Computed values

According to RPBE, perovskite barium zirconium sulfide (No. 62) (remark: of the electrons alone, at long wavelengths) has a refr. index of 3.01 and a birefringence of 0.0305.
At the PBE+D3 level, hcp zinc shows a lattice constant a of 2.625 angstrom and a lattice parameter c of 4.759 angstrom. In experiments on it, a = 2.665, c = 4.947 Å (293 K).
At the LDA level, Pb₂NbO₂(SeO₃)₂Cl (No. 4) shows an average volume per atom of 15.5 Å³ per atom. Experimentally, it has a volume of 16.40 Å³/atom (293 K, diffraction).
According to PBE+D3, rhombohedral perovskite cesium germanium bromide has a lattice constant a of 7.850 angstrom and a lattice parameter c of 9.816 angstrom. In experiments on it, a = 7.899, c = 9.998 Å (powder X-ray diffraction).
According to SCAN, Na₃WO₄Cl (No. 129) has a lattice constant a of 7.419 angstrom and a lattice parameter c of 5.271 angstrom. Experiment gives it a = 7.518, c = 5.36 Å (293 K, diffraction).
At the PET-OMATPES (a learned potential that was trained on r²SCAN), at its own relaxed structure and not DFT's level, FeB-type YNi (Pnma) shows an average volume per atom of 20.1 Å³ per atom. Experiment gives it a volume of 20.34 Å³/atom (diffraction).
At the revPBE level, UAs₂ (uranium diarsenide) (No. 129) shows a lattice constant a of 3.987 angstrom and a lattice parameter c of 8.132 angstrom. Experimentally, UAs2 (P4/nmm) has a = 3.96 Å (tetragonal anti-Cu2Sb type, powder, energy-dispersive X-ray diffraction).
According to vdW-DF-cx, zinc blende beryllium selenide (No. 216) has an average volume per atom of 17.2 Å³ per atom.
At the revPBE level, delafossite copper gallium oxide (No. 166) shows an average volume per atom of 11.6 Å³ per atom. When it is measured, the volume is 11.32 Å³/atom (diffraction).
At the AM05 level, Fe₂VSn (No. 225) shows a lattice constant a of 5.915 angstrom. In experiments on it, a = 5.959 Å (diffraction).
According to PBE0, rhombohedral KIO3 (R3m) has an average volume per atom of 18.4 Å³ per atom. Experiment gives KIO3 (P1) a volume of 17.78 Å³/atom (diffraction).
At the LDA level, Ca₂Mg₅Si₈O₂₂(OH)₂ (No. 12) shows a lattice constant a of 9.706 angstrom, a cell parameter along the b axis of 17.825 angstrom, a lattice parameter c of 5.232 angstrom and a ∠(a, c) of 104.92 deg.
At the CAM-B3LYP level, defect chalcopyrite zinc gallium selenide (No. 82) (single point on the r2SCAN geometry) shows a computed minimum direct energy gap of 4.98 eV. In experiments on it, the band gap is 2.2 eV (defect chalcopyrite, 298 K, approximate).
At the B3LYP level, ErFeO3 (Pnma) (remark: 4f levels left out) shows a computed minimum direct energy gap of 3.55 eV. As measured, ErFeO3 (Pnma) has a band gap of 2.1 eV (nanostructure).
At the GGA-PBEsol level, SmScO₃ (samarium scandate) (No. 62) shows a formation energy from the elements of -3.59 eV atom⁻¹.
According to r²SCAN, KI (potassium iodide) (No. 225) has a compression modulus of 12 GPa. When it is measured, the bulk modulus is 11.51 GPa (295 K, isothermal).